Computed values

crystal; symmetry; system; observed; functional; remark; result
orthorhombic Ca₄NBiSe; Cmcm, #63; Sn_Bi, sublattice concentration 1/4; -; HSE06 hybrid DFT; -; "calculated max. energy gap near EF 0.730 eV; calculated E_LUMO − E_HOMO 0.000 eV; total magnetic moment per cell 1 μ_B; maximum local spin moment 0.346 μ_B"
SnB4O7; Pmn21; Ga substituting for B (site 1 of 2), 1 in 16; -; DD-r2SCANH; -; "calculated max. energy gap near EF 5.810 eV; calculated E_LUMO − E_HOMO 5.810 eV"
monoclinic Ga₃Al₂N₂P₃; Cm, #8; Vac_Ga (q = 0) (site 2 of 3), 30-site supercell; -; HSE06 hybrid DFT; doubtful: the moment doesn't fit the electron count, so bands are partly filled on this k-mesh; "calculated max. energy gap near EF 1.082 eV; calculated E_LUMO − E_HOMO 0.000 eV; total magnetic moment per cell 0.750 μ_B; maximum local spin moment 0.492 μ_B"
Cd6HgSe7; R3m; neutral Li interstitial, 42-atom cell; -; HSE06 hybrid DFT; -; "calculated max. energy gap near EF 0.900 eV; calculated E_LUMO − E_HOMO 0.000 eV"
monoclinic In₂GeSiO₇; Cm, #8; -; -; HSE06 hybrid DFT; -; "calculated max. energy gap near EF 4.265 eV; calculated E_LUMO − E_HOMO 4.265 eV"
monoclinic strontium dialuminate (SrAl₄O₇); C2/c, #15; Ta_Al (site 2 of 2), sublattice concentration 1/8; SrAl4O7 (C2/c): optical gap = 5.11 eV (powder, doped with 15% Dy3+, combustion synthesis, UV absorption); revM06; -; "calculated max. energy gap near EF 3.876 eV; calculated E_LUMO − E_HOMO 3.708 eV"
triclinic Ga₄Al₃Sb₇; P1, #1; Si_Al (site 1 of 2), sublattice concentration 1/6; -; HSE06 hybrid DFT; -; "calculated max. energy gap near EF 0.847 eV; calculated E_LUMO − E_HOMO 0.000 eV"
orthorhombic ScCuSnS₃; Cmc2₁, #36; -; -; GAM; -; "calculated max. energy gap near EF 1.224 eV; calculated E_LUMO − E_HOMO 1.224 eV"
monoclinic Pb₅Sn₃SeTe₇; Cm, #8; Vac_Sn (q = 0) (site 1 of 3), 48-site supercell; -; HSE06 hybrid DFT; -; "calculated max. energy gap near EF 0.797 eV; calculated E_LUMO − E_HOMO 0.000 eV"
orthorhombic ordered InP₀.₅As₀.₅; Pmc2₁, #26; -; -; HSE03; -; "calculated max. energy gap near EF 0.777 eV; calculated E_LUMO − E_HOMO 0.777 eV"
K2YScTe4; P2/m; P substituting for Te (next to 3 K, 1 Sc and 2 Y), 1 in 16; -; HSE06 hybrid DFT; -; "calculated max. energy gap near EF 1.656 eV; calculated E_LUMO − E_HOMO 0.000 eV"
orthorhombic ordered Cd₀.₇₅Zn₀.₂₅S₀.₇₅Se₀.₂₅; Amm2, #38; Au_Cd (next to 2 S and 2 Se), sublattice concentration 1/12; -; RS-DDH; -; "calculated max. energy gap near EF 0.900 eV; calculated E_LUMO − E_HOMO 0.598 eV; total magnetic moment per cell 1 μ_B; maximum local spin moment 0.225 μ_B"
wurtzite-derived Zn₂PN₃; -; Sb_P, Sb doping level: 25%; undoped Zn2PN3 (Cmc21): band gap = 4.2 eV (powder, N K-edge X-ray emission and absorption spectroscopy); r2SCAN meta-GGA; -; "calculated max. energy gap near EF 2.191 eV; calculated E_LUMO − E_HOMO 2.191 eV"
K3Au3As2; R-3m; neutral K vacancy (18-fold site), 32-atom cell; -; DFT (PBEsol); -; "calculated max. energy gap near EF 1.004 eV; calculated E_LUMO − E_HOMO 0.000 eV"
rhombohedral ordered CdS₀.₅Te₀.₅; R3m, #160; Vac_S (q = 0) (site 3 of 4), 48-site supercell; -; r2SCAN0; -; "calculated max. energy gap near EF 1.540 eV; calculated E_LUMO − E_HOMO 1.540 eV"
orthorhombic Na₂PdSe₂; Cmc2₁, #36; Cl_Se (site 2 of 2), Cl doping level: 8.33%; -; HSE06 hybrid DFT; -; "calculated max. energy gap near EF 0.853 eV; calculated E_LUMO − E_HOMO 0.303 eV; total magnetic moment per cell 1 μ_B; maximum local spin moment 0.315 μ_B"